Simulation summary

BaSnZr2O6 (Pmm2) (+1% biaxial strain in the (001) plane) was studied in r2SCAN meta-GGA, where its lattice constant a equals 4.213 Å, its lattice constant b equals 8.440 Å, its lattice constant c equals 4.198 Å, its density equals 5.946 g/cm³, its mean distance to the nearest neighbour equals 2.166 Å and its shortest distance from O to its first shell of neighbours equals 1.993 Å. BiPO₄ (#65) was studied in DFT (PBEsol), where its density equals 7.277 g/cm³, its mean distance to the nearest neighbour equals 1.814 Å, its lattice constant a equals 6.881 Å, its lattice constant b equals 7.001 Å, its lattice constant c equals 2.880 Å and its mean distance from the P site to its 6 nearest neighbours equals 1.770 Å. Measurements on BiPO4 (P21/m) find a density of 6.323 g/cm³. rutile TiO2 (P42/mnm) (+3% uniaxial strain along [110]) was studied in DFT (PBEsol) (remark: without LO-TO splitting), where its highest zone-center phonon frequency equals 770 cm⁻¹. Experiment gives unstrained TiO2 (rutile, P42/mnm) a highest zone-centre phonon of 826 cm⁻¹ (Raman). Within PET-OMAD-S+D3(BJ) (machine-learned potential), ordered Hg₀.₅Zn₀.₅Se₀.₅Te₀.₅ (#156) is found to have a volume of 27.3 Å³ per atom. A two-dimensional crystal of ordered AlTe₀.₂₅Se₀.₅S₀.₂₅ (uniaxially strained in-plane by +4%, normal to a shortest lattice vector) was studied in DFT (PBEsol) (remark: without LO-TO splitting), where its highest zone-center phonon frequency equals 449 cm⁻¹. Within DFT (PBE), PdPb₂ (#140) (ε_[001] = -1.5%, uniaxial) is found to have a density of states within about 0.2 eV of the Fermi level of 0.514 states/eV per atom, an energy relative to the unstrained cell of 1.212 meV/atom and a uniaxial stress, positive in tension of -1.149 GPa. Rb₂BiNbO₆ (#225) was studied in DFT (PBEsol), where its shear modulus (Hill average) equals 100.7 GPa, its Young's modulus (Hill average) equals 244.4 GPa, its elastic constant C11 equals 316.3 GPa, its elastic constant C12 equals 55.47 GPa and its elastic constant C44 equals 84.60 GPa. MgZn₂O₃ (#156) was studied in r²SCAN0, where its calculated band gap equals 3.92 eV. In experiments on MgZn2O3 (alloy, P63mc), the band gap is 3.99 eV (film, optical transmission). W2Re2S3Se5 (P3m1) was studied in PBE+D3(BJ), where its formation energy equals -0.44 eV per atom. Within DFT (PBEsol), Ag₄TiSe₂S₂ (#113) is found to have a formation energy of -0.43 eV per atom. Within optB88-vdW, In₄B₄As₃Sb₅ (#25) (ε_[100] = +1.5%, uniaxial) is found to have a density of states within about 0.4 eV of the Fermi level of 0.157 states/eV per atom. Ni₂GaAs (#26) (under biaxial strain of -2% in the (001) plane) was studied in DFT (PBEsol), where its volume equals 13.0 Å³ per atom. ordered Mg₀.₂₅Cd₀.₅Hg₀.₂₅S (#1) (ordered P1 structure with 56% unlike-atom pairs) was studied in r2SCAN meta-GGA (remark: doubtful: it includes the strain energy of another functional's geometry), where its formation energy equals -0.85 eV per atom. Nb2SeS (P-6m2) was studied in MACE-MPA-0 (machine-learned potential), where its lowest optical phonon at the zone centre (negative if imaginary) equals 122.4 cm⁻¹. A two-dimensional crystal of NbSe₂ (in-plane strain: +2.4%, biaxial) was studied in MACE-MPA-0 (machine-learned potential) (remark: without LO-TO splitting), where its highest zone-center phonon frequency equals 286 cm⁻¹. Pb₃HfNb₂O₉ (#123) (at a pressure of 10 GPa) was studied in DFT (PBE), where its density of states within about 0.4 eV of the Fermi level equals 0.279 states/eV per atom.